Calculated properties

crystal	symmetry	method	remark	result	experiment
K₂MnO₂	Immm	r2SCAN meta-GGA	-	maximum local magnetic moment 2.61 Bohr magnetons; μ0M 0.00 T; energy gain of the FM state over the most stable alternative spin configuration -40 meV per magnetic atom	-
iron(II) sulfide	I4̄m2	r2SCAN meta-GGA	-	maximum local magnetic moment 3.12 Bohr magnetons; μ0M 0.00 T; energy gain of the FM state over the most stable alternative spin configuration -263 meV per magnetic atom	FeS (P-62c): ordered moment 3.21 μB (for Fe)
ZrCu	Cm	r2SCAN meta-GGA	-	maximum local magnetic moment 0.05 Bohr magnetons; μ0M 0.03 T; absolute value of the spin polarization at EF 11 %; energy gain of the FM state over the most stable alternative spin configuration 0.0 meV per magnetic atom	-
Fe₂CoRhN	P4/mmm	r2SCAN meta-GGA	-	maximum local magnetic moment 2.81 Bohr magnetons; μ0M 1.78 T; absolute value of the spin polarization at EF 69 %; energy gain of the FM state over the most stable alternative spin configuration 68 meV per magnetic atom	-
Sr₂Eu₂Sb₂O	I4/mmm	r2SCAN+rVV10	the magnetic order is undecided	maximum local magnetic moment 6.64 Bohr magnetons; μ0M 0.80 T; absolute value of the spin polarization at EF 95 %; energy gain of the FM state over the most stable alternative spin configuration 0.0 meV per magnetic atom	-
VTcCl₆	P1̄	r2SCAN+U	-	maximum local magnetic moment 2.31 Bohr magnetons; μ0M 0.00 T; energy gain of the FM state over the most stable alternative spin configuration -98 meV per magnetic atom	-
CoBrCl	I2₁2₁2₁	r2SCAN+U+rVV10	-	maximum local magnetic moment 2.56 Bohr magnetons; μ0M 0.00 T; energy gain of the FM state over the most stable alternative spin configuration -25 meV per magnetic atom	-
KCo₂AsTe	I4mm	r2SCAN meta-GGA	-	maximum local magnetic moment 1.34 Bohr magnetons; μ0M 0.00 T; absolute value of the spin polarization at EF 0.0 %; energy gain of the FM state over the most stable alternative spin configuration -24 meV per magnetic atom	-
CsCrTe	P4/nmm	r2SCAN+rVV10	-	maximum local magnetic moment 4.03 Bohr magnetons; μ0M 0.00 T; energy gain of the FM state over the most stable alternative spin configuration -245 meV per magnetic atom	-
Li₂NiGaO₄	P1̄	r2SCAN+U	-	maximum local magnetic moment 0.99 Bohr magnetons; μ0M 0.00 T; energy gain of the FM state over the most stable alternative spin configuration -4 meV per magnetic atom	-
KAgF₅	P2₁	r2SCAN meta-GGA	-	maximum local magnetic moment 0.33 Bohr magnetons; μ0M 0.00 T; energy gain of the FM state over the most stable alternative spin configuration -24 meV per magnetic atom	-
pyrophanite (manganese titanate)	-	r2SCAN+U	-	maximum local magnetic moment 4.15 Bohr magnetons; μ0M 0.00 T; energy gain of the FM state over the most stable alternative spin configuration -29 meV per magnetic atom	ordered moment 4.55 μB (I, for Mn, neutron diffraction)
Sr₂CrWO₆	I4/mmm	r2SCAN meta-GGA	-	maximum local magnetic moment 2.19 Bohr magnetons; μ0M 0.19 T; absolute value of the spin polarization at EF 100 %; energy gain of the FM state over the most stable alternative spin configuration 67 meV per magnetic atom	-
Ba₂LuOsO₆	Fm3̄m	DFT (PBE)	-	maximum local magnetic moment 1.24 Bohr magnetons; μ0M 0.00 T; energy gain of the FM state over the most stable alternative spin configuration -108 meV per magnetic atom	-
Cr2IrN	P-6m2	r2SCAN meta-GGA	-	maximum local magnetic moment 2.04 Bohr magnetons; μ0M 0.00 T; absolute value of the spin polarization at EF 0.0 %; energy gain of the FM state over the most stable alternative spin configuration -281.2 meV per magnetic atom	-
HfFe₂P	I4/mmm	r2SCAN meta-GGA	-	maximum local magnetic moment 1.28 Bohr magnetons; μ0M 0.00 T; absolute value of the spin polarization at EF 0.0 %; energy gain of the FM state over the most stable alternative spin configuration -75 meV per magnetic atom	-